Within GGA-PBE, a (11-20) slab of ordered Si$_{0.5}$Ge$_{0.25}$Sn$_{0.25}$ in R3m (hydrogen-terminated film, 8.2 Å thick) is found to have an ionization potential of 4.6 eV.
NiPtFeMn in P4mm was studied in LDA, where its a-axis length equals 2.609 Å and its length of lattice vector c equals 6.968 Å.
Within revPBE, a slab model of the (110) surface of hafnium carbide (thickness ~14 Å, Ta replacing the outermost Hf atoms) is found to have an E$_{vac}$ − E$_{F}$ of 4.2 eV.
Within PET-OMAD-S (machine-learned potential), a neutral Nb-on-Ta antisite defect (NbTa) (6-fold site) in NbTa$_{2}$HfC$_{3}$ in R3m (28-atom supercell, elemental reference states) is found to have an E$_{f}$ of 0.2 eV.
A neutral vacant W site (VW) in a sheet of tungsten disulfide (supercell of 36 atoms) was studied in HSE06@PBE, where its calculated occupied-unoccupied gap equals 0.978 eV.
Within LDA, ordered In$_{0.75}$Ga$_{0.25}$Te in I422 is found to have an E$_{form}$ of -0.2 eV per atom.
Within GGA-PBEsol, K at the Sr position (KSr) in tetragonal strontium disilicide (sublattice concentration 1/10) is found to have an electronic density of states near the Fermi level (within about 0.4 eV) of 0.317 states/eV per atom.
Within GGA-PBEsol, Au$_{4}$Mn in I4/m is found to have a magnetic moment per atom of 0.8 Bohr magnetons per atom. Experimentally, it has a saturation moment per atom of 0.83 μB (macroscopic magnetization).
Within GGA-PBE, a neutral Te-on-Se antisite defect (TeSe) in a sheet of HfSeTe (36-atom simulation cell, biaxially strained in-plane by +4.8%, relative to the pure elements) is found to have an E$_{f}$ of 0.7 eV.
Within PBE+D3(BJ), a (11-20) slab of wurtzite cadmium telluride in P6$_{3}$mc (film thickness 9.2 Å) is found to have a calculated VBM–CBM gap of 1.7 eV. Measurements on CdTe (P63mc) find a band gap of 1.47 eV (film, UV-Vis absorption).
Zr$_{2}$SrBa$_{3}$O$_{8}$ in Amm2 was studied in rigid-ion Morse (force field), where its Voigt–Reuss–Hill shear modulus equals 55.20 GPa, its Young's modulus (Voigt–Reuss–Hill average) equals 142.3 GPa, its frequency of the highest optical mode at Γ in the computed cell equals 934.8 cm^-1, its ΔH$_{mix}$ relative to Sr$_{2}$ZrO$_{4}$ (I4/mmm) and Ba$_{2}$ZrO$_{4}$ (I4/mmm) equals 5.397 meV atom⁻¹, its Voigt-Reuss-Hill Poisson ratio ν$_{VRH}$ equals 0.289 and its polycrystalline longitudinal sound velocity equals 5.693 km s⁻¹.
Within GGA-PBE, rutile germania in P4$_{2}$/mnm is found to have an E$_{form}$ of -1.6 eV per atom. As measured, it has a formation enthalpy of -580.1 kJ/mol (298.15 K).
The (110) surface of AgGaTe2 in I-42d (4.4 Å film) was studied in HSE06@PBE, where its calculated VBM–CBM gap equals 2.6 eV. Experiment gives bulk AgGaTe2 (I-42d) a band gap of 1.32 eV.
A neutral vacant Pb site (VPb) (site 1 of 2) in PZT 50/50 in Cm (supercell of 30 atoms) was studied in GGA-PBEsol, where its mean outward displacement of first-shell atoms from the defect site equals 0.327 Å and its maximum host-atom displacement equals 0.437 Å.
A (11-20) slab of ordered In$_{0.5}$Ga$_{0.5}$Sb in P3m1 (film thickness 8.9 Å) was studied in GGA-PBEsol, where its electron affinity (EA) equals 3.9 eV.
TiTl$_{2}$F$_{6}$ in P-3m1 was studied in GW (G0W0@PBE), where its calculated VBM–CBM gap equals 7.0 eV.
A sheet of Janus PtSSe in P3m1 (5 layers) was studied in PBE+D3(BJ), where its cleavage energy E$_{cl}$ equals 0.8 J/m^2.
high-temperature clinoenstatite (magnesium metasilicate) was studied in GGA-PBE, where its calculated VBM–CBM gap equals 4.6 eV. Measurements on MgSiO3 (enstatite, Pbca) find a band gap of 8.8 eV (300 K, normal-incidence specular reflectance).
A (10-11) slab of α-gallium(III) oxide (film thickness 6.2 Å) was studied in HSE06@PBE, where its calculated VBM–CBM gap equals 4.4 eV. When bulk Ga2O3 (α, corundum, R-3c) is measured, the band gap is 5.1 eV.
Within GGA-PBE, Al at the Si position (AlSi) (next to 4 Hf, 2 Si and 3 Ti) in ordered Hf$_{0.5}$Ti$_{0.5}$Si in P2$_{1}$/m (with 6.25% aluminum) is found to have an electronic density of states near the Fermi level (within about 0.4 eV) of 0.384 states/eV per atom.
A neutral C vacancy (site 1 of 3) in GeSi8C3 in P3m1 (36-atom cell, from the pure elements) was studied in PBE+D3(BJ) (remark: doubtful: it includes the strain energy of another functional's geometry), where its E$_{f}$ equals -1.5 eV.
A (100) film of PdNi (about 13 Å thick ({111} on the underlying cubic axes)) was studied in LDA (VWN), where its electronic density of states near the Fermi level (within about 0.2 eV) equals 1.687 states/eV per atom, its spin polarization around the Fermi energy equals -75.37 % and its largest on-site spin moment equals 0.844 μB.
A (1 0 0) slab of Hg$_{3}$Cd$_{2}$SeTe$_{4}$ in Imm2 (film thickness 6.8 Å) was studied in GGA-PBE, where its E$_{surf}$ equals 0.2 J/m^2.
A neutral vacant Sn site (VSn) in ilmenite cadmium metastannate (30-atom supercell, elemental reference states) was studied in r²SCAN (remark: doubtful: it includes the strain energy of another functional's geometry), where its E$_{f}$ equals 11.3 eV.